We ran PET-OMAD-S (machine-learned potential) on Ga at the In position in Mg-Pt-In compound Mg6PtIn2 (P31m) (1 out of 12) and found that its ΔE_sub is 0.01 eV.
When Mo at the Nb position in NbOBrI2 (C2/m) (1 out of 6) is calculated with r2SCAN+rVV10, the total spin magnetic moment of the cell is 1 Bohr magnetons.
We ran r²SCAN on CoFCl (P2_1/m) and found that its highest spin magnetic moment among all atomic sites is 2.632 Bohr magnetons.
We ran r²SCAN on the (10-10) surface plane of Nb-Mo compound NbMo2 (P-3m1) (7.8 Å thick film) and found that its electron work function is 3.93 eV.
We ran GGA-PBEsol on ordered LaNiAs0.5P0.5 (P-6m2) and found that its DOS near EF (about ±0.2 eV) is 0.467 states/eV per atom.
When F at the O position (next to 3 Ca and 3 Cd) in Ca2CdO3 (calcium cadmium oxide) (P-3m1) (1 out of 12) is calculated with HSE, the calculated largest gap near EF is 3.047 eV and the calculated gap between the highest occupied and lowest unoccupied levels is 0.000 eV.
When a neutral Cu-on-Sb antisite defect in Cu3SbTe4 (I-42m) (40-site supercell) is calculated with optB88-vdW, the DOS near EF (about ±0.4 eV) is 0.487 states/eV per atom.
When PtSeTe (P-3m1) is calculated with rev-vdW-DF2, the DOS near EF (about ±0.4 eV) is 0.360 states/eV per atom.
We ran r2SCAN+D3(BJ) on the (101) surface plane of Zr-Nb-Pd compound Zr3NbPd2 (P4/mmm) (12.7 Å thick film) and found that its electron work function is 3.89 eV.
We ran r²SCAN on a neutral Pd-on-Pt antisite defect in Mg-Pt-Pd compound Mg2PtPd (Cmmm) (32-site supercell) and found that its mean radial displacement of the defect's first coordination shell (positive outward) is 0.004 Å and its max. displacement of host atoms is 0.011 Å.
When the Pt-Mn compound PtMn (P4/mmm) is calculated with HSE12s (remark: doubtful: the run may have ended in a false, metastable or unconverged electronic or spin state), the DOS near EF (about ±0.4 eV) is 0.265 states/eV per atom and the highest spin magnetic moment among all atomic sites is 4.418 Bohr magnetons. In the lab, PtMn (P4/mmm) shows an ordered moment of 4.3 μB (tetragonal, for Mn, 290 K).
We ran GGA-PBEsol on the (001) surface plane of MnNiGe (manganese nickel germanide) (Pnma) (7.0 Å thick film) and found that its E_surf is 2.07 J/m^2.
When P at the Si position in ordered Li2MgSi0.5Ge0.5 (Cmm2) (1 out of 4) is calculated with r2SCAN+D3(BJ)-ATM (remark: doubtful: the moment doesn't fit the electron count, so bands are partly filled on this k-mesh), the total spin magnetic moment of the cell is 0.778 Bohr magnetons and the highest spin magnetic moment among all atomic sites is 0.031 Bohr magnetons.
We ran WC on Ca2ZnNAs (P2_1/m) (remark: doubtful: it includes the strain energy of another functional's geometry) and found that its formation enthalpy is -1.06 eV per atom.
When the (010) surface of Ge5Si (P21/m) (8.0 Å film, hydrogen-capped) is calculated with r2SCAN+SOC, the calculated band gap Eg is 1.45 eV.
We ran HSE on Sn at the In position (site 1 of 5) in Ba-Ag-In compound Ba2AgIn7 (C222) (1 out of 21) and found that its DOS near EF (about ±0.4 eV) is 0.302 states/eV per atom.
We ran r²SCAN on Te at the I position (next to 4 K and 2 Na) in ordered K0.6Na0.4I (Immm) (1 out of 15) and found that its total spin magnetic moment of the cell is 1 Bohr magnetons and its highest spin magnetic moment among all atomic sites is 0.628 Bohr magnetons.
When the (11-20) surface plane of Ta2NbCN2 (P3m1) (5.9 Å thick film) is calculated with r2SCAN+SOC, the electron work function is 4.38 eV.
We ran HSE on the (110) surface plane of Hf-Ta-Ir compound Hf2TaIr (P4/mmm) (9.2 Å thick film) and found that its calculated band gap Eg is 0.00 eV.
We ran r²SCAN on Cr at the Ti position in TiPdGe (titanium palladium germanide) (P31m) (1 out of 9) and found that its lattice parameter a is 6.575 Å, its c-axis length is 3.738 Å, its average nearest-neighbor distance at the 11-coordinate dopant site is 2.853 Å and its relative change in mean atomic volume is 0.074 %.
We ran MS2 on SrPbH6 (strontium lead hydride) (R-3) (remark: doubtful: so small a gap may close between the k-points) and found that its lowest photon energy hν with α ≥ 10 μm⁻¹ is 2.178 eV, its reflectivity R(λ = 589 nm) is 26.07 %, its refractive index at a wavelength of 589 nm is 3.038, its imaginary refractive index (589 nm) is 0.363, its refractive index at a wavelength of 193 nm is 1.663 and its imaginary refractive index (193 nm) is 1.586.
We ran r²SCAN on Ti3TaC2N2 (R-3m) and found that its lattice parameter a is 3.057 Å and its c-axis length is 29.89 Å.
We ran MVS on Al at the Mg position in antifluorite magnesium germanide (Fm-3m) (1 out of 32) and found that its calculated largest gap near EF is 0.789 eV and its calculated gap between the highest occupied and lowest unoccupied levels is 0.000 eV. Measurements on undoped Mg2Ge (Fm-3m) find a band gap of 0.54 eV (polycrystal).
When the (001) surface plane of Eu-Ga compound EuGa (C2/m) (10.5 Å thick film) is calculated with HISS, the calculated band gap Eg is 0.00 eV.